CdAlInTe4 (I-4) by DFT-LDA -> calculated smallest valence-to-conduction band gap at the same k-point 1.101 eV
tetragonal NaLi2CuZrSe4 (P-42m) by HSE -> calculated smallest valence-to-conduction band gap at the same k-point 3.407 eV
monoclinic HfSnS4 (Pc), using the HfTiS4 cell parameters by AM05+U -> calculated smallest valence-to-conduction band gap at the same k-point 0.483 eV
hexagonal K3Cl2I (P-6m2) by GW (G₀W₀@LDA) -> calculated smallest valence-to-conduction band gap at the same k-point 5.629 eV
trigonal Zn3S2Te (P3m1), -1% isotropic strain within the (0001) plane by HSEsol -> calculated smallest valence-to-conduction band gap at the same k-point 1.208 eV
PbCdTe2 (C2/m), -1% biaxial strain in the (001) plane by HSE -> calculated smallest valence-to-conduction band gap at the same k-point 0.910 eV
orthorhombic Al3P2As (Imm2), ε_[001] = -1%, uniaxial by GW (G₀W₀@PBE) -> calculated smallest valence-to-conduction band gap at the same k-point 2.316 eV
orthorhombic Hf2ZrSiO8 (C222), using the Hf2ZrTiO8 cell parameters by GGA-PBEsol -> calculated smallest valence-to-conduction band gap at the same k-point 3.950 eV
trigonal InGaN2 (P3m1), ε_[1-100] = +0.75%, uniaxial by HSE06@PBE -> calculated smallest valence-to-conduction band gap at the same k-point 1.320 eV [measured: In0.5Ga0.5N (alloy, wurtzite, P63mc): band gap = 1.75 eV (film, 295 K, optical absorption)]
chalcopyrite copper indium diselenide (I-42d), +0.75% shear, axes [100] and [001] by HSE -> calculated smallest valence-to-conduction band gap at the same k-point 0.757 eV [measured: unstrained CuInSe2 (chalcopyrite, I-42d): band gap = 1.01 eV (quoted experimental gap-composition relation)]
orthorhombic HfTi3N4Cl4 (Cmm2) by HSE03 -> calculated smallest valence-to-conduction band gap at the same k-point 1.611 eV
NaLiS2 (P3m1), +1.5% biaxial strain in the (0001) plane by TASK -> calculated smallest valence-to-conduction band gap at the same k-point 2.207 eV
orthorhombic antimony triselenide (Pnma) by HSE06@PBE -> calculated smallest valence-to-conduction band gap at the same k-point 1.245 eV [measured: smallest direct gap = 1.17 eV (orthorhombic, 298 K)]
wurtzite cadmium selenide by HSE06@PBE -> calculated smallest valence-to-conduction band gap at the same k-point 1.312 eV [measured: band gap = 1.7 eV (300 K)]
HfZrGe2O8 (I-4), +1% uniaxial strain along [110], other dimensions held by HSE06@PBE -> calculated smallest valence-to-conduction band gap at the same k-point 5.918 eV
monoclinic BST50 (Cm) by PBE0 -> calculated smallest valence-to-conduction band gap at the same k-point 4.551 eV [measured: BaSrTi2O6 (alloy, Pm-3m): smallest direct gap = 3.96 eV (film, optical transmittance)]